Q: What does r2SCAN meta-GGA give for zinc telluride (+1.5% uniaxial strain along [111], other dimensions held)?
A: The calculated smallest direct gap is 1.678 eV.
Measurements on unstrained ZnTe (F-43m) find a band gap of 2.39 eV (2 K).